Ir₂Sn₂Sb (10-11) [P6₃/mmc] / r²SCAN / work function φ: 4.73 eV
Ir5ZnAl3Si [C2/m] / r²SCAN / formation energy per atom: -0.79 eV/atom
moissanite-6H (SiC), point defect B_C / the study of a defect (r2SCAN+rVV10, along one configuration coordinate) / room-temperature spectral width of the acceptor emission: 0.42 eV / Huang-Rhys factor of the defect: 3.7
Zr₁₂Au₄C₉Sb₆ [P-31m] / r²SCAN / formation energy per atom: -0.70 eV/atom
CaYAlO₄ [Pnma] / r²SCAN / magnetic moment: 0.00 μB/atom
beta-AuSe / r2SCAN+rVV10 / formation energy per atom: -0.09 eV/atom [experiment: formation enthalpy -7.9 kJ/mol (monoclinic, 298 K)]
GeSb₄Se₇ [C2/m] / vdW-DF-cx / magnetic moment: 0.00 μB/atom
MoPd2 [P2/m] / r²SCAN / magnetic moment: 0.00 μB/atom
CsCl-type NiAl (211), no spin / r²SCAN / work function φ: 4.69 eV [experiment: NiAl (CsCl structure (B2), Pm-3m): work function 4.81 eV ((110) face, photoemission low-energy cutoff)]
Mn2FeV3O8 [R3m], (0001) surface / RPBE / O adsorption energy (RPBE): 0.46 eV / CO adsorption energy (RPBE): -2.02 eV / RPBE adsorption energy of O relative to that of CO: 2.48 eV
Rb₃CrSe₄ (101) [Pnma] / r2SCAN+rVV10 / specific surface energy: 0.33 J m⁻²
Ta₂NbVC₄ [Pmmn] / r²SCAN / formation energy per atom: -0.61 eV/atom
NiSi₂ [Fm-3m] / r²SCAN / bulk modulus B: 163 GPa
Sr₇Cu₁₆ZnO₂₄ [P1] / r2SCAN+U / bulk modulus B: 102 GPa
fluorite-type PtAl₂ (331) / r²SCAN / work function φ: 4.45 eV
NiPtGeSi [Pmn2₁], slab: large / r²SCAN (remark: −0.59 eV and −0.61 eV on other faces) / energy of adsorption of H₂O (r²SCAN meta-GGA): -0.35 eV